Computed values

1. rhombohedral LiMgSeI (space group R3m, rhombohedral): r2SCAN-L hole mass (harmonic mean over directions) 0.736 m_e
2. In3Ga3P5As (space group P3m1): HSE12 calculated smallest direct gap 1.332 eV
3. tetragonal Pd8Si3Ge (space group I4mm, tetragonal): HISS volume 14.6 Å³/atom
4. trigonal NaIrS2 (space group P-3m1, trigonal): mBEEF mean electron mass 0.43 m_e
5. tetragonal Ta2Mn (space group I4/mmm, tetragonal): HSE03+SOC volume 15.5 Å³/atom
6. orthorhombic Pb2IrRhN2 (space group Pmmm, orthorhombic): r2SCAN energy of formation 0.41 eV/atom
7. tetragonal BaMg2AgZn (space group I4mm, tetragonal): r2SCAN lowest optical phonon at the zone centre (negative if imaginary) 83.78 cm⁻¹
8. monoclinic K4H2ClBr (space group P2/m, monoclinic): PET-OMat-S (machine-learned potential) shear modulus (Hill average) 7.89 GPa, Young's modulus (Hill average) 19.68 GPa, Poisson's ratio (Hill average) 0.247, longitudinal speed of sound in a polycrystal 3.491 km/s, transverse speed of sound in a polycrystal 2.022 km/s, elastic Debye temperature 216.4 K
9. rhombohedral Ba2ScBiO6 (space group R-3, rhombohedral), +2% biaxial strain in the (0001) plane, other dimensions held: HSE06 calculated band gap 3.29 eV
10. V2In (space group I4/mmm), +3% uniaxial strain along [001]: r2SCAN+rVV10 density of states within about 0.2 eV of the Fermi level 0.627 states/eV per atom, mean Fermi velocity 3.887 10⁵ m/s, Drude plasma energy (mean over directions) 4.203 eV, Drude plasma energy (in the basal plane) 4.950 eV, Drude plasma energy (along c) 2.001 eV, resistivity times mean free path, ρλ (mean over directions) 12.42 10⁻¹⁶ Ω m²
11. monoclinic Pb7Sn3 (space group C2/m, monoclinic), +2% biaxial strain in the (001) plane: MS-B86bl density of states within about 0.2 eV of the Fermi level 0.488 states/eV per atom
12. monoclinic NaRuO3 (space group P21/m, monoclinic): PBEsol+SOC density of states within about 0.2 eV of the Fermi level 0.511 states/eV per atom, largest spin moment on one atom 0.577 μB, largest orbital moment on one atom, in size 0.020 μB
13. 33R-SiC, +0.5% biaxial strain in the (11-20) plane: PBEsol volume 10.4 Å³/atom; vs observed: unstrained SiC (P3m1): volume = 10.34 Å³/atom (diffraction)
14. tetragonal Tl2CdZnF6 (space group P4/mmm, tetragonal), +1.2% biaxial strain in the (001) plane: SevenNet-0 (machine-learned potential) volume 16.8 Å³/atom
15. full-Heusler Co2FeSi, +0.75% biaxial strain in the (001) plane: HSE06 net moment 1.50 μB/atom; vs observed: unstrained Co2FeSi (Heusler L2_1, Fm-3m): saturation moment per atom = 1.5 μB (low temperature magnetometry)
16. rhombohedral SrMgCuZn (space group R3m, rhombohedral): HSE06 lowest optical phonon at the zone centre (negative if imaginary) 73.07 cm⁻¹